r²SCAN+rVV10 run on TaS4 [C2/c, no. 15] finished: formation energy = -0.7 eV/atom
r²SCAN+rVV10 run on Sr2ZnSbAs [Cmc2_1, no. 36] finished: formation energy = -1.1 eV/atom
r²SCAN+U run on BiMnO3 [C2/c] finished: formation energy = -1.7 eV/atom
DFT-r2SCAN run on Cu2ZnSnS4 [P-42c, no. 112] finished: formation energy = -0.6 eV/atom [lab value: Cu2ZnSnS4 (I-4): formation enthalpy = -467.6 kJ/mol]
DFT-r2SCAN run on alpha-Sr2P2O7 finished: formation energy = -3.0 eV/atom
r²SCAN+rVV10 run on Ga2TeSe4 [I4/m, no. 87] finished: formation energy = -0.5 eV/atom
DFT-r2SCAN run on Ba3Yb2O5Te [P4/mmm, no. 123] finished: formation energy = -3.0 eV/atom
DFT-r2SCAN run on ilmenite CdSnO3 [R-3, no. 148] finished: formation energy = -1.6 eV/atom
DFT-r2SCAN run on Sn2IF3 [Cmcm, no. 63] finished: formation energy = -1.9 eV/atom
r²SCAN+U run on TaMoO4 [I4_1md, no. 109] finished: formation energy = -2.5 eV/atom
DFT-r2SCAN run on Sc4SbS2 [Cmcm, no. 63] finished: formation energy = -1.6 eV/atom
r²SCAN+rVV10 run on BiAlBr6 [P-1] finished: formation energy = -1.0 eV/atom
r²SCAN+U run on BiCo2BP2O10 [P2_1/m, no. 11] finished: formation energy = -2.2 eV/atom
r²SCAN+rVV10 run on BiRuO5 [P1, no. 1] finished: formation energy = -0.9 eV/atom
DFT-r2SCAN run on Na3WO4Cl [P4/nmm, no. 129] finished: formation energy = -2.3 eV/atom
r²SCAN+rVV10 run on HIO3 [P212121] finished: formation energy = -0.5 eV/atom [lab value: formation enthalpy = -230.1 kJ/mol (single crystal, 298 K)]